We ran DFT-LDA on a 2D slab of GeYSbTe4 (remark: doubtful) and found that its ionization energy is 6.2 eV.

We ran DFT-LDA on the (11-20) surface plane of In4NP2As (R3m, no. 160) (4.1 Å thin film) and found that its ionization energy is 5.4 eV.

In experiments on AlAs (F-43m), the ionisation energy is 6 eV. When the (110) surface plane of AlAs (16.2 Å thin film) is calculated with DFT (PBE), the ionization energy is 5.3 eV.

We ran r2SCAN meta-GGA on a 2D slab of CoCrS2Br2 and found that its ionization energy is 6.3 eV.

When a 2D slab of CdI2-type MgI2 (1L nanosheet) is calculated with r2SCAN+D3(BJ), the ionization energy is 6.7 eV.

When the (100) surface plane of tetragonal HfO2 (9.0 Å thin film) is calculated with HSE06@PBE, the ionization energy is 6.2 eV.

When SnS2 (P-3m1) is measured, the ionisation energy is 6.54 eV. We ran HSE06@PBE on a 2D slab of 2H-SnS2 (P-3m1, no. 164) (2-layer stack) and found that its ionization energy is 7.3 eV.

Experiment gives WS2 (R3m) an ionisation energy of 5.74 eV (film, 1 layer). When a 2D slab of 2H-WS2 (P63/mmc, no. 194) (1L nanosheet) is calculated with DFT-LDA, the ionization energy is 5.9 eV.

When the (11-20) surface plane of GaInAs2 (P3m1, no. 156) (6.2 Å thin film) is calculated with r2SCAN0, the ionization energy is 6.2 eV.

In the lab, MoTe2 (P63/mmc) shows an ionisation energy of 4.9 eV ((0001) face, photoemission). We ran HSE06@PBE on a 2D slab of 3R-MoTe2 (2-layer stack) (remark: doubtful) and found that its ionization energy is 4.9 eV.

We ran PBE0 on the (11-20) surface plane of InScYN3 (P3m1, no. 156) (10.0 Å thin film) and found that its ionization energy is 4.5 eV.

We ran HSE06@PBE on the (11-20) surface plane of Ca3S2Se (P-6m2, no. 187) (8.0 Å thin film) and found that its ionization energy is 5.2 eV.

We ran RPBE on the (010) surface of ScGaAlN3 (Imm2) (6.5 Å film) and found that its ionization energy is 4.3 eV.

We ran DFT (PBE) on a film, in (11-20) orientation, of ZnSe (around 8 angstroms thick, outermost selenium swapped out for sulfur) and found that its ionization energy is 6.0 eV.

When a 2D slab of InTe (P-6m2, no. 187) (2-layer stack) is calculated with DFT-LDA (remark: doubtful), the ionization energy is 5.2 eV.

When the (10-11) surface plane of Cd2BaSb2 (P-3m1, no. 164) (11.2 Å thin film) is calculated with DFT (PBEsol), the ionization energy is 3.9 eV.

When the (001) surface plane of hübnerite (WMnO4) (10.0 Å thin film) is calculated with DFT (PBEsol), the ionization energy is 5.3 eV.

We ran DFT (PBE) on the (10-10) surface plane of wurtzite AlP (P63mc, no. 186) (10.1 Å thin film) and found that its ionization energy is 5.7 eV.

When the (110) surface plane of LiPN2 (I-42d, no. 122) (9.7 Å thin film) is calculated with PBE+D3(BJ), the ionization energy is 6.1 eV.

We ran DFT (PBEsol) on the (010) surface plane of PdK2O2 (Immm, no. 71) (7.9 Å thin film) and found that its ionization energy is 2.3 eV.

Experimentally, Bi2Te3 (R-3m) has an ionisation energy of 5.3 eV (photoemission threshold). When a 2D slab of Bi2Te3 (R-3m, no. 166) (1L nanosheet) is calculated with vdW-DF-C09, the ionization energy is 5.4 eV.

We ran optB88-vdW on the (11-20) surface of ZnSiN2 (R3m) (7.6 Å film) and found that its ionization energy is 5.6 eV.

We ran PBE+U on the (100) surface plane of TiHfO4 (I-4m2, no. 119) (3.9 Å thin film) and found that its ionization energy is 7.0 eV.

We ran PBE+D3(BJ) on a 2D slab of In4Se3S (Cm, no. 8) (2-layer stack) (remark: doubtful) and found that its ionization energy is 5.7 eV.

We ran PBE+D3(BJ) on a 2D slab of Mo2WS6 (Cm, no. 8) (2-layer stack) (remark: doubtful) and found that its ionization energy is 5.4 eV.

When the (11-20) surface plane of AlGa2N3 (P3m1, no. 156) (7.9 Å thin film) is calculated with HSE06@PBE, the ionization energy is 6.5 eV.

When the (001) surface plane of GdNaO2 (I41/amd, no. 141) (5.3 Å thin film) is calculated with DFT (PBE), the ionization energy is 4.0 eV.

When a neutral missing selenium atom (V_{Se}) (site 1 of 4) in a sheet of BiSb3Se4Te2 (simulation box of 20 atoms) is calculated with rev-vdW-DF2, the ionization energy is 5.0 eV.

We ran DFT (PBE) on the (010) surface plane of In2Cu3ScO6 (C2/m, no. 12) (9.8 Å thin film) and found that its ionization energy is 4.3 eV.

When the (010) surface of AlBN2 (Cm) (6.7 Å film) is calculated with r2SCAN meta-GGA, the ionization energy is 5.2 eV.

We ran HSE06 hybrid DFT on a sheet of MoS2 and found that its ionization energy is 6.4 eV.

We ran DFT (PBE) on the (110) surface plane of TaScO4 (I41md, no. 109) (9.5 Å thin film) and found that its ionization energy is 7.7 eV.